## Na2BrF (P4/mmm, #123), sulfur dopant on a bromine site, sublattice concentration 1/8
TPSS results
computed width of the largest electronic gap close to EF: 4.168 eV
computed E_LUMO − E_HOMO: 0.000 eV

## ordered In0.5Ga0.5Se (R3m, #160), neutral selenium vacancy (next to 3 In), 28-atom supercell, -1.6% in-plane biaxial strain, (0001)-oriented in the ordered crystal's frame
rev-vdW-DF2 results
computed width of the largest electronic gap close to EF: 0.858 eV
computed E_LUMO − E_HOMO: 0.858 eV

## MoSeTe (P63mc)
HSE06@PBE results
computed width of the largest electronic gap close to EF: 0.959 eV
computed E_LUMO − E_HOMO: 0.959 eV

## BiSbSe3, isolated sheet
HSE06@PBE results
computed width of the largest electronic gap close to EF: 1.096 eV
computed E_LUMO − E_HOMO: 1.096 eV

## Pb2HfTiO6 (Pmm2), neutral Ti-on-Pb antisite, 30-atom cell
HSE06 results
computed width of the largest electronic gap close to EF: 1.464 eV
computed E_LUMO − E_HOMO: 1.358 eV
total spin magnetic moment of the cell: 2 Bohr magnetons
largest atomic spin magnetic moment: 1.072 Bohr magnetons

## ZnSiN2 (R3m, #160), biaxially strained by -1.2% in the ordered crystal's own (0001) plane
r2SCAN results
computed width of the largest electronic gap close to EF: 1.190 eV
computed E_LUMO − E_HOMO: 1.190 eV

## ordered ZrGe0.5Si0.5O4 (I-4, #82), yttrium dopant on a zirconium site (site 1 of 2), sublattice concentration 1/4
LDA results
computed width of the largest electronic gap close to EF: 4.001 eV
computed E_LUMO − E_HOMO: 0.000 eV

## ordered Ga0.5Al0.5N (Pmc2_1, #26)
MS2 results
computed width of the largest electronic gap close to EF: 3.051 eV
computed E_LUMO − E_HOMO: 3.051 eV

## Ti2ZrPb3O9 (Pmm2, #25), nitrogen dopant on an oxygen site (site 2 of 6), doped with 5.56% nitrogen
HSE06 results
computed width of the largest electronic gap close to EF: 2.061 eV
computed E_LUMO − E_HOMO: 0.000 eV
total spin magnetic moment of the cell: 1 Bohr magnetons
largest atomic spin magnetic moment: 0.537 Bohr magnetons

## ordered Ge0.125Si0.875C (P3m1, #156), phosphorus dopant on a silicon site (site 7 of 7), doped with 14.3% phosphorus
r2SCAN results
remark: doubtful
computed width of the largest electronic gap close to EF: 1.428 eV

## HfSi3O8 (C2/m, #12), neutral oxygen vacancy (site 3 of 3), 24-atom host supercell
PBEsol results
computed width of the largest electronic gap close to EF: 2.816 eV
computed E_LUMO − E_HOMO: 2.816 eV

## ordered Cd0.5Zn0.5Se0.5Te0.5 (R3m, #160)
HSE06@PBE results
computed width of the largest electronic gap close to EF: 1.350 eV
computed E_LUMO − E_HOMO: 1.350 eV

## Y2H6P3F3 (P321, #150), neutral fluorine vacancy, 42-atom host supercell
HSE06@PBE results
computed width of the largest electronic gap close to EF: 2.024 eV
computed E_LUMO − E_HOMO: 1.312 eV
total spin magnetic moment of the cell: 1 Bohr magnetons
largest atomic spin magnetic moment: 0.098 Bohr magnetons

## ScGa3O6 (Cm), neutral O vacancy (next to 2 Ga and 1 Sc), 30-atom cell
HSE06 results
computed width of the largest electronic gap close to EF: 2.624 eV
computed E_LUMO − E_HOMO: 2.624 eV

## CsI3 (Pnma), Te substituting for I (4-fold site), 8.33% Te
HSEsol results
computed width of the largest electronic gap close to EF: 1.091 eV
computed E_LUMO − E_HOMO: 0.991 eV
total spin magnetic moment of the cell: 1 Bohr magnetons
largest atomic spin magnetic moment: 0.250 Bohr magnetons
expt.: undoped CsI3 (Pnma): band gap 1.79 eV (single crystal)

## BiIn2Ag3O6 (C2/m, #12), aluminum dopant on an indium site, sublattice concentration 1/6
HSE06@PBE results
computed width of the largest electronic gap close to EF: 2.960 eV
computed E_LUMO − E_HOMO: 2.960 eV

## GeBi2Te4, isolated sheet, biaxial strain ε∥ = +1%
r2SCAN results
computed width of the largest electronic gap close to EF: 1.162 eV
computed E_LUMO − E_HOMO: 1.162 eV

## GeSi5N8 (Pm)
HSE06@PBE results
computed width of the largest electronic gap close to EF: 5.634 eV
computed E_LUMO − E_HOMO: 5.634 eV

## ordered Ba1.5Sr0.5H3NSe6 (P-6, #174)
revPBE+D3(BJ) results
computed width of the largest electronic gap close to EF: 0.820 eV
computed E_LUMO − E_HOMO: 0.235 eV

## rock-salt BaSe (Fm-3m), neutral Ba vacancy, 32-atom cell
PBEsol results
remark: doubtful: the moment doesn't fit the electron count, so bands are partly filled on this k-mesh
computed width of the largest electronic gap close to EF: 1.934 eV
computed E_LUMO − E_HOMO: 0.000 eV
expt.: undoped BaSe (Fm-3m): band gap 3.7 eV

## ordered Sn0.125Ge0.4375Si0.4375 (C2, #5)
r2SCAN+rVV10 results
computed width of the largest electronic gap close to EF: 0.608 eV
computed E_LUMO − E_HOMO: 0.608 eV

## ordered Ba0.75Ca0.25FCl (I4mm, #107)
r2SCAN results
computed width of the largest electronic gap close to EF: 5.909 eV
computed E_LUMO − E_HOMO: 5.909 eV

## WMoS2Se2 (P-6m2)
RPBE results
computed width of the largest electronic gap close to EF: 0.863 eV
computed E_LUMO − E_HOMO: 0.863 eV
expt.: WMoS2Se2 (alloy, P63/mmc): optical gap 1.74 eV (nanostructure, UV-Vis absorbance)

## orthorhombic tridymite (SiO2) (C2221), Al substituting for Si, 1 in 12
r2SCAN results
computed width of the largest electronic gap close to EF: 5.941 eV
computed E_LUMO − E_HOMO: 0.000 eV
expt.: undoped SiO2 (amorphous, fused silica): band gap 8.9 eV

## 2H-GaP
HSE06 results
computed width of the largest electronic gap close to EF: 2.191 eV
computed E_LUMO − E_HOMO: 2.191 eV
expt.: GaP (P63mc): band gap 2.19 eV (nanostructure, film, 10 K, photoluminescence excitation)

## cotunnite (PbCl2) (Pnma), Sb substituting for Pb, 25% Sb
SCAN results
computed width of the largest electronic gap close to EF: 2.064 eV
computed E_LUMO − E_HOMO: 0.000 eV
expt.: undoped PbCl2 (orthorhombic, Pnma): band gap 4.88 eV (298 K)

## Al2YLuO6 (Imm2, #44), hafnium dopant on a lutetium site, sublattice concentration 1/4
PBEsol results
computed width of the largest electronic gap close to EF: 4.268 eV
computed E_LUMO − E_HOMO: 0.000 eV

## SiC (I-4m2), under +1% of biaxial strain in the (001) plane
PBE0@PBE results
computed width of the largest electronic gap close to EF: 2.713 eV
computed E_LUMO − E_HOMO: 2.713 eV
expt.: unstrained SiC (phase not stated): band gap 3.3 eV

## GeSi2N4 (Pm, #6), aluminum dopant on a germanium site (site 1 of 2), sublattice concentration 1/4
LDA results
computed width of the largest electronic gap close to EF: 3.873 eV
computed E_LUMO − E_HOMO: 0.000 eV

## WMo3Se4Te4 (Imm2), neutral Te interstitial, 24-atom cell
GLLB-SC results
computed width of the largest electronic gap close to EF: 0.519 eV
computed E_LUMO − E_HOMO: 0.519 eV

## BiScO3 (R3c, #161), lead dopant on a scandium site, sublattice concentration 1/6
HSE06 results
computed width of the largest electronic gap close to EF: 1.592 eV
computed E_LUMO − E_HOMO: 1.087 eV
total spin magnetic moment of the cell: 1 Bohr magnetons
largest atomic spin magnetic moment: 0.259 Bohr magnetons

## YScSi2O7 (C2), Al substituting for Si, 1 in 6
r2SCAN results
computed width of the largest electronic gap close to EF: 4.731 eV
computed E_LUMO − E_HOMO: 0.523 eV